PBEsol run on Mg7S5SeTe [R3m] finished: density = 3.367 g/cm³, mean distance to the nearest neighbour = 2.645 Å, lattice constant a = 3.766 Å, lattice constant c = 64.67 Å, mean distance from the Mg site to its first shell of neighbours = 2.649 Å
rVV10 run on YClBr2 [C2/m], (001) plane strained biaxially by +1.5% finished: energy relative to the unstrained cell = 1.544 meV/atom, mean in-plane stress, positive in tension = 0.536 GPa
r²SCAN run on RhMn2Ge [P4/mmm] finished: net moment = 1.90 μB/atom
r2SCAN+D4 run on Sr2ThCu2S5 [C2/m] finished: calculated band gap = 1.10 eV
LDA run on ZnAg2GeTe4 [I-42m] finished: energy of formation = -0.08 eV/atom
r²SCAN run on ordered Rb0.5Na0.5ZnAs [P-3m1] finished: volume = 24.8 Å³/atom
r²SCAN run on Nb2Mo3Si [Cmmm] finished: density = 8.783 g/cm³, mean distance to the nearest neighbour = 2.705 Å, lattice constant a = 4.354 Å, lattice constant b = 13.23 Å, lattice constant c = 3.293 Å, mean distance from Nb to its 14 nearest neighbours = 2.935 Å
WC run on TaNbC [P21/m] finished: density of states within about 0.2 eV of the Fermi level = 0.308 states/eV per atom
r²SCAN run on ordered PdNi2Zn0.5Cd2.5 [I4/mmm], at 6 GPa (remark: without LO-TO splitting) finished: top optical phonon = 251 cm-1
LDA run on NbAgNi4 [F-43m] finished: density of states within about 0.2 eV of the Fermi level = 0.643 states/eV per atom
r2SCAN+rVV10 run on ordered Hf0.5Zr0.5STe [P-3m1], (0001) plane strained biaxially by +1.5% (remark: without LO-TO splitting) finished: top optical phonon = 302 cm-1
EAM (force field) run on Cu4Au [I4/m] finished: bulk modulus = 103 GPa
HSE06 run on TiHf3S5Se3 [P3m1] finished: calculated smallest direct gap = 0.715 eV, hole mass (harmonic mean over directions) = 0.273 m_e
HSE06 run on Zn3AgIr2 [Cmmm] finished: calculated band gap = 0.00 eV
rigid-ion Morse (force field) run on CaSnO3 [R-3], -3% uniaxial strain along [11-20], other dimensions held finished: energy relative to the unstrained cell = 9.541 meV/atom, uniaxial stress, positive in tension = -7.709 GPa
HSE06 run on Sr2SnO4 [Cmce], -3% biaxial strain in the (100) plane finished: calculated smallest direct gap = 5.149 eV, energy relative to the unstrained cell = 22.35 meV/atom, mean in-plane stress, positive in tension = -8.409 GPa; vs experiment: unstrained Sr2SnO4 (Cmce): optical gap 4.6 eV (roughly, at an unstated temperature, by optical absorption)
r²SCAN run on Bi2Ni [C2/m], at 0.5 GPa finished: calculated band gap = 0.00 eV
PBEsol run on B2NP [Pmn21], -0.75% strain applied along the [010] axis finished: calculated smallest direct gap = 0.625 eV
PBEsol run on HgPdYGe2 [I-4m2] finished: bulk modulus = 102 GPa
N12 run on VAlBa2O6 [Fm-3m] finished: energy of formation = -2.70 eV/atom
r2SCAN+rVV10 run on Cu4NiCo [P4/mmm] finished: net moment = 0.29 μB/atom
r2SCAN+rVV10 run on TaSnTiS6 [P3m1] (remark: without LO-TO splitting) finished: top optical phonon = 391 cm-1
MACE-MPA-0 (machine-learned potential) run on BiScS2 [C2/c], -2.4% strain applied along the [010] axis (remark: without LO-TO splitting) finished: top optical phonon = 332 cm-1
r²SCAN run on Pb3SnTe4 [Pm-3m] finished: energy of formation = -0.44 eV/atom